Calculated properties

SrZnAlSi2 (space group P3m1), (11-20) surface, 4.2 Å film
functional: PBE
surface energy: 0.76 J/m²

cubic Ti3Sb (space group Pm-3n, No. 223), phosphorus incorporated on the antimony sublattice, 25% P doping
functional: PBE
lattice constant a: 5.159 Å
mean distance from the doped site to its 12 nearest neighbours: 2.723 Å
change in volume per atom: -3.520 %

WSSe, neutral sulfur antisite on the selenium site in a sheet, 36-atom supercell
functional: HSEsol
calculated widest gap near the Fermi level: 2.409 eV
calculated gap between filled and empty levels: 2.409 eV

K2TaNbO6 (space group P4mm), neutral O vacancy (next to 1 Ta), 30-atom cell, from the pure elements
functional: PBE
formation energy: 5.63 eV

orthorhombic AuCuSn8 (010) (space group C222, No. 21), 11.8 Å thick layer
functional: RPBE
work function: 3.76 eV

monoclinic Sc2TiSiO7 (010) (space group Cm, No. 8), 13.0 Å thick layer
functional: WC
calculated smallest direct gap: 3.845 eV

trigonal VWCrN3 (space group P3m1, No. 156), carbon incorporated on the nitrogen sublattice (next to 3 Cr and 3 W), 16.7% C doping
functional: LDA
density of states within about 0.4 eV of the Fermi level: 0.478 states/eV per atom

InAlO3 (space group R3c), Ge substituting for In, 1 in 8
functional: PBEsol
lattice constant a: 5.140 Å
lattice constant c: 13.34 Å
mean distance from the doped site to its 6 nearest neighbours: 2.080 Å
change in volume per atom: -0.364 %

monoclinic Pb4S2SeTe (space group Cm, No. 8), arsenic incorporated on the sulfur sublattice (site 2 of 2), 12.5% As doping
functional: PBE
remark: doubtful
lattice constant c: 7.716 Å
change in volume per atom: 1.912 %

rhombohedral ordered CdSe0.2Te0.8 (010) (space group R3m, No. 160), 4.6 Å thick layer
functional: PBE
ionization potential: 5.48 eV

tetragonal ordered Zr0.5Ti0.5O2 (100) (space group I-4m2, No. 119), 3.9 Å thick layer
functional: LDA
calculated smallest direct gap: 3.760 eV
experiment: bulk Zr0.5Ti0.5O2 (alloy, Pbcn): band gap 3.65 eV (diffuse reflectance at room temperature)

trigonal ordered ZnSe0.5S0.5 (11-20) (space group P3m1, No. 156), 9.7 Å thick layer
functional: PBEsol
ionization potential: 5.85 eV

monoclinic ordered Ga0.5Al0.5Sb (space group Cm, No. 8)
functional: PBE
lattice constant a: 14.60 Å
lattice constant b: 4.403 Å
lattice constant c: 7.619 Å
density: 4.688 g/cm³
mean distance to the nearest neighbour: 2.693 Å
β of the conventional cell: 100.1 °

orthorhombic TiNiGe (space group Pnma, No. 62)
functional: LDA
lattice constant a: 6.123 Å
lattice constant b: 3.676 Å
lattice constant c: 7.010 Å
density: 7.544 g/cm³
mean distance to the nearest neighbour: 2.403 Å
shortest distance between two atoms: 2.321 Å
experiment: a = 6.244, b = 3.747, c = 7.147 Å (powder, experimental cell quoted from ICSD 53862, on the paper's own axes), density 7.11 g/cm³ (NiTiSi type, 293 K, X-ray density, X-ray diffraction)

hexagonal RbPb2AsBr2 (space group P-6m2, No. 187)
functional: HSEsol
calculated band gap: 0.44 eV

antifluorite Li2S (space group Fm-3m), (111) surface, 9.9 Å film
functional: PBEsol
ionization potential: 4.70 eV

monoclinic WMo3S3Te5 (space group Cm, No. 8), neutral molybdenum vacancy (site 1 of 3), 24-atom supercell
functional: r²SCAN+rVV10
mean outward shift of the defect site's first shell of neighbours: -0.008 Å
largest shift of a host atom: 0.447 Å

1T-NiTe2 (space group P-3m1), neutral Te-on-Ni antisite, 27-atom cell
functional: PBE
mean outward shift of the defect site's first shell of neighbours: 0.301 Å
largest shift of a host atom: 0.301 Å

In2AlP2Sb (space group Imm2), (010) surface, 6.4 Å film
functional: r²SCAN+D4
remark: doubtful: the gap is so narrow that the bands may be crossed or inverted
calculated smallest direct gap: 0.806 eV

monoclinic ordered Ta0.5Nb0.5Ru (100) (space group P2/m, No. 10), 13.5 Å thick layer
functional: PET-OMat-S (machine-learned potential)
surface energy: 2.16 J/m²

hexagonal ZrMoN2 (11-20) (space group P-6m2, No. 187), 6.0 Å thick layer
functional: PBEsol
work function: 3.69 eV

β-Ga2O3 (space group C2/m), (100) surface, 6.0 Å film
functional: HSE06@PBE
calculated band gap: 3.95 eV
experiment: bulk Ga2O3 (β, C2/m): optical gap 4.7 eV (single crystal, (100) face, UV transmission)

SrZrIn6 (space group P4/mmm)
functional: PBE
density of states within about 0.4 eV of the Fermi level: 0.504 states/eV per atom
shear modulus (Hill average): 23.49 GPa
Young's modulus (Hill average): 60.38 GPa
elastic constant C11: 71.11 GPa
elastic constant C12: 39.66 GPa
elastic constant C13: 31.07 GPa

PbSnO2 (space group P4mm)
functional: LDA
calculated band gap: 0.68 eV

ZrSe2, two-dimensional structure
functional: MS2
electron affinity: 5.15 eV

SbTaS2Se2 (space group P-6m2), neutral S-on-Se antisite, 24-atom cell, from the pure elements
functional: rev-vdW-DF2
remark: doubtful: it includes the strain energy of another functional's geometry
formation energy: -0.65 eV

monoclinic PdNiSi2 (010) (space group P2_1/m, No. 11), 10.2 Å thick layer
functional: MACE-MPA-0 (machine-learned potential)
surface energy: 1.57 J/m²

Sc6YGaN8 (space group P-1)
functional: LDA
remark: doubtful: it includes the strain energy of another functional's geometry
formation energy: -2.22 eV per atom

Ba2SnRuO6 (space group P4/mmm)
functional: PBE
net magnetic moment: 0.22 μB per atom

cubic Cs2GeCl6 (111) (space group Fm-3m, No. 225), 22.8 Å thick layer
functional: HSE06@PBE
calculated smallest direct gap: 3.439 eV

Ta2WN3 (space group P-62m), (10-10) surface, 4.5 Å film
functional: PBE
density of states within about 0.2 eV of the Fermi level: 0.652 states/eV per atom

rock-salt ScBi
functional: BLYP
formation energy: -0.69 eV per atom